Task: estimate the PBEsol result for a neutral vacancy on the Th sublattice in K2ThSnSe4 in P2/m (supercell of 32 atoms).
Answer: theoretical max. energy gap near EF 1.242 eV and theoretical energy gap between occupied and unoccupied states 0.509 eV

Q: What does optB88-vdW give for a neutral interstitial Cu atom in ordered GaTe0.375Se0.625 in Cm (supercell of 32 atoms)?
A: The theoretical max. energy gap near EF is 0.373 eV and the theoretical energy gap between occupied and unoccupied states is 0.000 eV.

Task: estimate the HSE06 result for substitutional Ni on the Cu site in YCuW2O8 in P2/c (1 out of 4).
Answer: theoretical max. energy gap near EF 0.943 eV, theoretical energy gap between occupied and unoccupied states 0.856 eV, cell spin magnetic moment 1 Bohr magnetons and largest atomic spin magnetic moment 1.027 Bohr magnetons

Q: What does AM05 give for a neutral vacancy on the Cs sublattice in CsGaSe2 in C2 (supercell of 32 atoms) (remark: doubtful: the moment doesn't fit the electron count, so bands are partly filled on this k-mesh)?
A: The theoretical max. energy gap near EF is 2.670 eV and the theoretical energy gap between occupied and unoccupied states is 0.000 eV.

Task: estimate the HSE06 result for substitutional Mn on the Rh site in KRhTe2 in R-3m (1 out of 7).
Answer: theoretical max. energy gap near EF 1.025 eV, theoretical energy gap between occupied and unoccupied states 0.000 eV, cell spin magnetic moment 4 Bohr magnetons and largest atomic spin magnetic moment 4.545 Bohr magnetons

Q: What does HISS+SOC give for substitutional Al on the Ga site (next to 1 Ga and 3 Se) in a sheet of Ga3TeSeS (1 out of 18)?
A: The theoretical max. energy gap near EF is 2.510 eV and the theoretical energy gap between occupied and unoccupied states is 2.510 eV.

Task: estimate the HSE06 result for substitutional Cl on the O site (site 2 of 3) in BaCaHf2O6 in Imm2 (1 out of 18).
Answer: theoretical max. energy gap near EF 5.385 eV and theoretical energy gap between occupied and unoccupied states 0.000 eV

Task: estimate the HSEsol result for a neutral Pt vacancy in Ba3PtO4 in I4/mmm (32-atom cell).
Answer: theoretical max. energy gap near EF 2.054 eV, theoretical energy gap between occupied and unoccupied states 0.602 eV, cell spin magnetic moment 0.000 Bohr magnetons and largest atomic spin magnetic moment 0.529 Bohr magnetons

Task: estimate the r²SCAN+D3(BJ)-ATM result for silver tricyanomethanide (AgC4N3) in Ima2.
Answer: theoretical max. energy gap near EF 3.719 eV and theoretical energy gap between occupied and unoccupied states 3.719 eV

Q: What does B1WC give for a neutral O vacancy (next to 1 Cd, 1 Ga and 2 In) in CdInGaO4 in Cm (28-atom cell)?
A: The theoretical max. energy gap near EF is 1.608 eV and the theoretical energy gap between occupied and unoccupied states is 1.608 eV.

Task: estimate the MS0 result for substitutional I on the Br site in Fr2ScTlBr6 in Fm-3m (1 out of 24).
Answer: theoretical max. energy gap near EF 3.469 eV and theoretical energy gap between occupied and unoccupied states 3.469 eV

Q: What does GW (G0W0 from r²SCAN) give for chalcopyrite zinc silicon phosphide?
A: The theoretical max. energy gap near EF is 1.978 eV and the theoretical energy gap between occupied and unoccupied states is 1.978 eV.
In the lab, ZnSiP2 (I-42d) shows a band gap of 2.07 eV (experimental pseudodirect gap quoted from Landolt-Börnstein).